YGaAl2N4 (P3m1) / B3LYP / calculated lowest direct bandgap 3.738 eV
Ba2SnPbO6 (P4/mmm), at 2.5 GPa / HSEsol (remark: doubtful: the step to a band edge, which was taken from another method's bands, may not hold here) / calculated lowest direct bandgap 1.324 eV
orthorhombic InB₇N₈ (Cmm2) / hybrid DFT (HSE06) / calculated lowest direct bandgap 4.018 eV
rhombohedral ordered Cd₀.₈Hg₀.₂Te (R3m) / LDA (VWN) (remark: doubtful: the gap is so narrow that the bands may be crossed or inverted) / calculated lowest direct bandgap 0.060 eV; vs experiment: Cd0.8Hg0.2Te (alloy, F-43m): band gap 1.05 eV (300 K, optical transmission)
orthorhombic TiZrSrBaO₆ (Pmmm), uniaxial strain ∥ [010]: -0.8% / DFT-PBE / calculated lowest direct bandgap 2.342 eV
trigonal HgCdSTe (P3m1), -1.5% (0001) biaxial strain, out-of-plane dimension fixed / PBE0 (remark: doubtful: the run may have ended in a false, metastable or unconverged electronic or spin state) / calculated lowest direct bandgap 0.682 eV
hexagonal Al₂NP (P-6m2) / DFT (LDA) / calculated lowest direct bandgap 0.598 eV
wurtzite GaP / PW91 / calculated lowest direct bandgap 1.374 eV; vs experiment: GaP (P63mc): band gap 2.19 eV (nanostructure, film, 10 K, photoluminescence excitation)
trigonal ordered Ge₀.₇₅Si₀.₂₅ (P3m1), (0001)-plane biaxial strain: -0.75% / B3PW91 / calculated lowest direct bandgap 1.235 eV
orthorhombic sodium bismuth telluride (NaBiTe₂) (Fdd2) / LAK / calculated lowest direct bandgap 1.298 eV
trigonal MoSeS (P-3m1), (0001)-plane biaxial strain: +1.2% / hybrid DFT (HSE06) / calculated lowest direct bandgap 2.028 eV
InAl2P3 (P3m1) / PW91 / calculated lowest direct bandgap 1.719 eV
tetragonal tungsten oxide (WO₃) (P4/nmm), -1.5% (100) biaxial strain, out-of-plane dimension fixed / PW91 / calculated lowest direct bandgap 0.394 eV; vs experiment: unstrained WO3 (P21/c): smallest direct gap 3.5 eV (direct optical gap, photoelectrochemical)
I-AuBr / HSE06@PBE / calculated lowest direct bandgap 2.329 eV
trigonal ordered Mg₀.₅Zn₀.₅Se (P3m1), (0001)-plane biaxial strain: -0.8% / PBE0@PBE / calculated lowest direct bandgap 3.402 eV
cubic rubidium potassium aluminum fluoride (Rb₂KAlF₆) (Fm-3m) / optB88-vdW / calculated lowest direct bandgap 6.804 eV